Al5C3N [P6_3mc, no. 186], +0.5% uniaxial deformation along [11-20]; HSE06; calculated band gap: 1.68 eV [experiment: unstrained Al5C3N (alloy, P63/mmc): band gap = 2.2 eV]